DFT results

CoNi3Si4 (Pm, no. 6), at 12 GPa by DFT-PBE → cell parameter a 5.212 Å, unit-cell parameter b 3.079 Å, lattice parameter c 5.671 Å, volumetric mass density 6.338 g/cc, mean nearest-neighbour distance 2.248 Å, shortest center-to-vertex distance in the Si coordination polyhedron 2.237 Å
WCoNiSi6 (P3m1), at 2.5 GPa by DFT-PBE → cell parameter a 3.703 Å, lattice parameter c 10.48 Å, volumetric mass density 6.270 g/cc, mean nearest-neighbour distance 2.314 Å, mean bond length between the W site and its 8 nearest neighbours 2.584 Å
CdZnAsI (R3m, no. 160) by PBE+D3(BJ) → cell parameter a 4.447 Å, lattice parameter c 21.36 Å, volumetric mass density 5.170 g/cc, mean nearest-neighbour distance 2.538 Å
CaNi2O4 (I41/a, no. 88) by DFT-PBE → cell parameter a 6.145 Å, lattice parameter c 8.657 Å, volumetric mass density 4.499 g/cc, mean nearest-neighbour distance 1.918 Å, d_min(Ni–any atom) 1.870 Å
Li4SbNi3O8 (R-3m, no. 166) by PBE+U → cell parameter a 5.981 Å, lattice parameter c 14.61 Å
sodium orthoantimonate (P-43n, no. 218), (111) biaxial strain, ε = -1% by DFT (r2SCAN) → cell parameter a 6.184 Å, volumetric mass density 3.579 g/cc, mean nearest-neighbour distance 2.053 Å, shortest center-to-vertex distance in the Sb coordination polyhedron 1.891 Å, first-shell Sb bond distance (max.) 1.892 Å
Hf4Ti4Co7In15 (Imm2, no. 44) by DFT-PBE → cell parameter a 9.135 Å, unit-cell parameter b 9.194 Å, lattice parameter c 13.03 Å
dysprosium tantalate (P2/c, no. 13), uniaxially strained by -3% along [010] by DFT-PBEsol (remark: not the ground state) → cell parameter a 5.163 Å, unit-cell parameter b 5.272 Å, lattice parameter c 5.341 Å, volumetric mass density 9.385 g/cc, mean nearest-neighbour distance 1.980 Å, shortest center-to-vertex distance in the Ta coordination polyhedron 1.876 Å; vs lab value: DyTaO4 (P2/c): a = 5.129 Å (300 K, synchrotron powder XRD, on the paper's own axes)
HfZrTi2O8 (C222, no. 21) by DFT-PBE → cell parameter a 5.537 Å, unit-cell parameter b 10.21 Å, lattice parameter c 5.537 Å, volumetric mass density 5.238 g/cc, mean nearest-neighbour distance 1.998 Å
In3GaSe3S (P3m1, no. 156), (0001) biaxial strain, ε = -1.5% by PBE+D3(BJ) → cell parameter a 3.858 Å, lattice parameter c 16.55 Å, volumetric mass density 5.315 g/cc, mean nearest-neighbour distance 2.568 Å, shortest center-to-vertex distance in the Ga coordination polyhedron 2.509 Å, first-shell Ga bond distance (max.) 2.613 Å
Sc2InGaO6 (P-3m1, no. 164), (0001) biaxial strain, ε = +2% by DFT-PBEsol → cell parameter a 3.435 Å, lattice parameter c 12.24 Å, volumetric mass density 4.920 g/cc, mean nearest-neighbour distance 2.078 Å, shortest center-to-vertex distance in the Ga coordination polyhedron 2.167 Å, first-shell Ga bond distance (max.) 2.167 Å
BaSrZr2O6 (Pmm2, no. 25), (001) biaxial strain, ε = -1.5% by DFT (r2SCAN) → cell parameter a 4.113 Å, unit-cell parameter b 8.224 Å, lattice parameter c 4.229 Å, volumetric mass density 5.844 g/cc, mean nearest-neighbour distance 2.204 Å, shortest center-to-vertex distance in the O coordination polyhedron 2.038 Å
Ni3TlO4 (I4/m) by PBE+U → cell parameter a 6.723 Å, lattice parameter c 9.442 Å
TiTa (Pmmn, no. 59) by DFT-PBEsol → cell parameter a 2.740 Å, unit-cell parameter b 4.710 Å, lattice parameter c 5.356 Å, volumetric mass density 10.99 g/cc, mean nearest-neighbour distance 2.740 Å
Sn2GeSiO8 (Cmmm, no. 65), uniaxially strained by +1.5% along [010] by DFT-PBEsol → cell parameter a 6.372 Å, unit-cell parameter b 6.589 Å, lattice parameter c 5.998 Å, volumetric mass density 6.148 g/cc, mean nearest-neighbour distance 1.868 Å, shortest center-to-vertex distance in the Sn coordination polyhedron 2.020 Å
filled skutterudite CeRu4P12 by DFT (LDA) → cell parameter a 7.969 Å, volumetric mass density 6.011 g/cc, mean nearest-neighbour distance 2.354 Å, shortest center-to-vertex distance in the Ru coordination polyhedron 2.319 Å, first-shell Ru bond distance (max.) 2.319 Å; vs lab value: a = 8.038 Å (X-ray diffraction)
zinc-blende HgSe (F-43m) by DFT (r2SCAN) → cell parameter a 6.193 Å, volumetric mass density 7.818 g/cc, mean nearest-neighbour distance 2.682 Å; vs lab value: a = 6.08 Å, density = 8.239 g/cm³ (tiemannite, X-ray)
W3SnS6Se2 (Pm, no. 6) by PBE+D3(BJ) → cell parameter a 5.867 Å, unit-cell parameter b 3.267 Å, lattice parameter c 12.14 Å, volumetric mass density 7.285 g/cc, mean nearest-neighbour distance 2.449 Å, β (conventional cell) 90.23 degrees
Y3Sc4InN8 (Pmmm, no. 47) by DFT-PBEsol → cell parameter a 3.299 Å, unit-cell parameter b 6.557 Å, lattice parameter c 9.316 Å, volumetric mass density 5.548 g/cc, mean nearest-neighbour distance 2.314 Å
GaN5O14 (I-4, no. 82), at 1.5 GPa by r2SCAN+D3(BJ) → cell parameter a 8.832 Å, lattice parameter c 5.731 Å, volumetric mass density 2.702 g/cc, mean nearest-neighbour distance 1.266 Å, shortest center-to-vertex distance in the O coordination polyhedron 1.133 Å, first-shell O bond distance (max.) 1.342 Å; vs lab value: GaN5O14 (I-4) at ambient pressure: a = 9.277, c = 6.115 Å (single crystal, 298 K, single-crystal X-ray diffraction)
Sn6SiC5 (Cm) by DFT (r2SCAN) → cell parameter a 14.48 Å, unit-cell parameter b 3.263 Å, lattice parameter c 10.48 Å, volumetric mass density 5.942 g/cc, mean nearest-neighbour distance 2.006 Å, β (conventional cell) 115.4 degrees
Hf2SnSe6 (P-3m1, no. 164) by PBE+D3(BJ) → cell parameter a 3.753 Å, lattice parameter c 18.27 Å, volumetric mass density 7.075 g/cc, mean nearest-neighbour distance 2.685 Å
YErV2O8 (I-4, no. 82), (001) biaxial strain, ε = +3% by DFT-PBEsol → cell parameter a 5.155 Å, lattice parameter c 10.79 Å, volumetric mass density 5.629 g/cc, mean nearest-neighbour distance 1.835 Å, shortest center-to-vertex distance in the Er coordination polyhedron 2.328 Å, first-shell Er bond distance (max.) 2.416 Å
InAlSn2O6 (R3), +0.5% biaxial strain in the (0001) plane by DFT-PBEsol → cell parameter a 5.468 Å, lattice parameter c 14.35 Å, volumetric mass density 6.372 g/cc, mean nearest-neighbour distance 2.012 Å, shortest center-to-vertex distance in the Sn coordination polyhedron 2.068 Å, first-shell Sn bond distance (max.) 2.256 Å